DFT results

Within r2SCAN meta-GGA, tetragonal SrMgO2 (space group #141) is found to have a mass density of 4.399 g/cc, a ⟨dNN⟩ of 2.128 Å, a length of lattice vector a of 4.884 Å, a c lattice constant of 9.109 Å and an average Mg-site bond length (6 nearest neighbors) of 2.310 Å.
Within DFT (PBEsol), tetragonal ScPt3Al2 (space group #123) (on the lattice of ScIr3Al2) is found to have a ρλ figure of merit for c-axis transport of 16.03 10⁻¹⁶ Ω m².
Within DFT (PBEsol), tetragonal ZrRuCu2 (space group #123) is found to have a ⟨ρλ⟩ (orientational average) of 33.02 10⁻¹⁶ Ω m², a ρ0λ within the basal plane of 30.67 10⁻¹⁶ Ω m², a ρλ figure of merit for c-axis transport of 39.02 10⁻¹⁶ Ω m², a Poisson's ratio νH in the Hill approximation of 0.314, a polycrystalline longitudinal elastic wave velocity vl of 5.494 km/s and a S-wave velocity of the polycrystalline material of 2.862 km/s.
Within r2SCAN meta-GGA, Ta3AsP2 (space group P-6m2) is found to have an enthalpy of formation of -0.9 eV atom⁻¹.
trigonal Cd6Se3TeS2 (space group #157) was studied in DFT (PBEsol) (remark: doubtful), where its ε(0) equals 11.
Within r2SCAN meta-GGA, rhombohedral ordered Ba0.5Ca0.5F (space group #166) (+1.6% uniaxial strain along [11-20], other dimensions held) is found to have a ⟨dNN⟩ of 2.362 Å, a shortest bond length from Ca to its first coordination sphere of 2.250 Å and a maximum first-shell bond length around calcium of 2.250 Å.
Within SG4, CsRb2TlCl6 (space group R3) is found to have an enthalpy of formation of -1.4 eV atom⁻¹.
Within DFT (PBEsol), Ba2CrNbSO5 (space group I4mm) (remark: not the ground state; doubtful: the cell and its end members may not have kept one structure) is found to have a Ba2CrNbO6–Ba2CrNbS6 mixing energy (Fm-3m endmembers as reference) of 134.2 meV/atom.
rhombohedral Zr2PdN (space group #166) was studied in PET-OMat-S (machine-learned potential), where its elastic tensor component C44 equals 38.06 GPa, its Poisson's ratio νH in the Hill approximation equals 0.360, its polycrystalline longitudinal elastic wave velocity vl equals 5.230 km/s, its S-wave velocity of the polycrystalline material equals 2.444 km/s and its θD from elastic constants equals 325.5 K.
rhombohedral Ti2GaB6 (space group #166) was studied in RPA@r²SCAN, where its enthalpy of formation equals -0.5 eV atom⁻¹.
CrS2 (space group Pa-3) was studied in r2SCAN meta-GGA, where its magnetic moment equals 0.7 Bohr magnetons per atom.
Within DFT (PBEsol), Y3Pt2CuAl3 (space group P-62m) is found to have an electrical resistivity at 300 K of 27 μΩ-cm.
Within mTASK, CaO (space group P63/mmc) is found to have a calculated minimum direct band gap of 5.749 eV. As measured, CaO (NaCl structure, Fm-3m) has a smallest direct gap of 6.88 eV (2 K, at X).
Within MS-PBEl, Ca2FeAgO6 (space group R-3) is found to have a mean density of states in a window of roughly ±0.2 eV centred on EF of 0.322 states/eV per atom, a spin polarisation in the vicinity of the Fermi level of -5.18 % and a largest local magnetic moment (spin contribution) of 2.583 Bohr magnetons.
Within r2SCAN meta-GGA, Ba4N2HBr (space group R-3m) (+1.5% biaxial strain in the (0001) plane) is found to have a relative change in the (0001) interplanar spacing of -1.090 %.
rhombohedral Ba2NiLi (space group #160) was studied in DFT (PBEsol), where its mean density of states in a window of roughly ±0.2 eV centred on EF equals 1.027 states/eV per atom, its mean Fermi speed equals 2.414 10⁵ m/s, its VRH shear modulus G equals 6.06 GPa, its Young's modulus (Voigt–Reuss–Hill average) equals 15.69 GPa, its elastic tensor component C11 equals 26.19 GPa and its elastic tensor component C12 equals 12.22 GPa.
hexagonal barium monoxide (BaO) (space group #194) (started as wurtzite) was studied in DFT-LDA, where its calculated band gap Eg equals 2.0 eV. As measured, BaO (rocksalt, Fm-3m) has a band gap of 4.0 eV.
Within DFT (PBEsol), tetragonal SbSO (space group #139) (+1% uniaxial strain along [110]) is found to have a cell volume per atom of 17 Å^3/atom.
orthorhombic Ba4Zn4SiGePb2 (space group #44) was studied in r²SCAN+rVV10, where its mean density of states in a window of roughly ±0.4 eV centred on EF equals 0.329 states/eV per atom and its Ba2Zn2SiPb–Ba2Zn2GePb mixing energy (P-6m2 endmembers as reference) equals -0.228 meV/atom.
Within HSE06 hybrid DFT, tetragonal LiMg2AlSe4 (space group #82) is found to have a calculated band gap Eg of 3.7 eV.
Within SevenNet-l3i5 (machine-learned potential), orthorhombic Cu2CaGeS2Te2 (space group #42) is found to have a cell volume per atom of 25 Å^3/atom.
cubic MgRhCuSn (space group #216) was studied in HSE06 hybrid DFT, where its enthalpy of formation equals -0.5 eV atom⁻¹.
Within WC, tetragonal Au3InSb2 (space group #139) is found to have a calculated band gap Eg of 0.0 eV.
orthorhombic KLiCu2Br4 (space group #23) (+1% uniaxial strain along [010]) was studied in HSE06 hybrid DFT, where its calculated band gap Eg equals 3.5 eV.
orthorhombic diphosphorus trisulfide (P2S3) (space group #31) was studied in PET-MAD-S 1.6+D3(BJ) (machine-learned potential) (remark: without LO-TO splitting), where its highest-frequency Γ mode without LO–TO splitting equals 492 cm-1.
monoclinic AgAsO3 (space group #12) was studied in r²SCAN-L (remark: doubtful), where its directionally averaged hole effective mass (harmonic mean) equals 0.892 m_0.
rhombohedral Ba2Al3Ag (space group #166) was studied in rev-vdW-DF2, where its enthalpy of formation equals -0.2 eV atom⁻¹.
cubic NbTa2Mo (space group #225) (on the lattice of NbW2Mo) was studied in HSE12s+SOC, where its calculated band gap Eg equals 0.0 eV.
Within r²SCAN+D3(BJ), Bi3S3Se2 (space group I4/mmm) (remark: doubtful: this method may have relaxed the cell to another structure than the given one) is found to have a cell volume per atom of 26 Å^3/atom.
Within DFT (PBEsol), rhombohedral MgCdSTe (space group #160) is found to have a calculated minimum direct band gap of 0.738 eV.
tetragonal zircon bismuth orthovanadate was studied in PBE0 (remark: without LO-TO splitting), where its highest-frequency Γ mode without LO–TO splitting equals 907 cm-1. In experiments on BiVO4 (I41/amd), the highest zone-centre phonon is 858 cm⁻¹ (Raman).
Within r²SCAN+SOC, cubic Mo3Sb (space group #223) is found to have a mean density of states in a window of roughly ±0.2 eV centred on EF of 0.569 states/eV per atom.